[DFT (r2SCAN)] V₅W₇Os₄ in P2: crystallographic density D_x = 16.25 g/cm³, energy relative to the most stable decomposition products = 37 meV per atom, cohesive energy = 7.15 eV atom⁻¹, electronic DOS g(E_F) = 0.79 per eV per atom
[DFT (r2SCAN)] MgCoGa5 in P4/mmm: formation energy from the elements = -0.10 eV atom⁻¹
[DFT (PBE)] TbVB4 in Cmmm: formation energy from the elements = -0.70 eV atom⁻¹
[DFT (r2SCAN)] Li₂Ba₂Cd₁₅ in R3̄m: formation energy from the elements = -0.24 eV atom⁻¹
[DFT (r2SCAN)] Re2FeSi in Fm-3m: largest atomic magnetic moment = 2.56 Bohr magnetons, μ_0M = 0.00 T, Fermi-level spin polarization magnitude = 0.0 %, magnetic energy difference ΔE = E_other − E_FM (lowest-energy other order) = -6.8 meV per magnetic atom
[r²SCAN+U] CoFe₃O₆ in P1̄: crystallographic density D_x = 4.89 g/cm³
[DFT (r2SCAN)] rhodium vanadate in C2/m: mean atomic volume = 10.2 Å³ per atom
[DFT (r2SCAN)] CuNiCr₄S₈ in F4̄3m: crystallographic density D_x = 4.11 g/cm³, energy relative to the most stable decomposition products = -10 meV per atom, cohesive energy = 4.20 eV atom⁻¹, electronic DOS g(E_F) = 0.17 per eV per atom
[r²SCAN+D4] GeAsS in P3̄m1: crystallographic density D_x = 4.63 g/cm³, electronic DOS g(E_F) = 0.019 per eV per atom
[r²SCAN+rVV10] AgScSe2 in P-3m1: net magnetization = 0.00 μ_B/atom
[r²SCANh] BaAg2O2 in I41/amd: formation energy from the elements = -1.27 eV atom⁻¹
[DFT (r2SCAN)] Li₄BeFeN₄ in I222: formation energy from the elements = -0.52 eV atom⁻¹
[DFT (r2SCAN)] MnGe in P63/mmc: crystallographic density D_x = 6.50 g/cm³, energy relative to the most stable decomposition products = 30 meV per atom, cohesive energy = 3.68 eV atom⁻¹, electronic DOS g(E_F) = 0.27 per eV per atom
[DFT (r2SCAN)] Na2BaVS4 in P-421c: largest atomic magnetic moment = 0.86 Bohr magnetons, μ_0M = 0.00 T, magnetic energy difference ΔE = E_other − E_FM (lowest-energy other order) = -2 meV per magnetic atom
[DFT (r2SCAN)] antimony sulfide iodide in Pnma: mean atomic volume = 34.8 Å³ per atom [observed: volume 29.73 Å³/atom (diffraction)]
[PBE against the same mixture] ordered Ba₀.₅Sr₀.₅S in R3̄m, compare: mixture: formation energy from competing phases (GGA-PBE) = 12 meV per atom
[DFT (r2SCAN)] sodium hydroxide in Cmcm: incompressibility = 44 GPa
[DFT (r2SCAN)] Mn₅CoGa₂ in I4̄2d: largest atomic magnetic moment = 3.63 Bohr magnetons, μ_0M = 0.25 T, Fermi-level spin polarization magnitude = 41 %, magnetic energy difference ΔE = E_other − E_FM (lowest-energy other order) = -111 meV per magnetic atom
[DFT (r2SCAN)] YFeNiGeSi in Imm2: shear modulus G = 68 GPa, elastic modulus (E) = 173 GPa
[DFT (r2SCAN)] MoGaB in Cmcm: shear modulus G = 133 GPa, elastic modulus (E) = 333 GPa
[hybrid DFT (HSE06)] Rb₂Tl₈S₅ in C2: calculated band gap = 1.21 eV
[DFT (r2SCAN)] CuPdCr₄S₈ in F4̄3m: crystallographic density D_x = 4.33 g/cm³, energy relative to the most stable decomposition products = 40 meV per atom, cohesive energy = 4.10 eV atom⁻¹, electronic DOS g(E_F) = 0.35 per eV per atom
[r²SCAN+U] RbFeO₃ in P6₃/mmc: crystallographic density D_x = 4.13 g/cm³
[HSEsol] CsNbI4Cl2 in Cm: calculated lowest direct bandgap = 1.48 eV, crystallographic density D_x = 3.82 g/cm³, energy relative to the most stable decomposition products = 31 meV per atom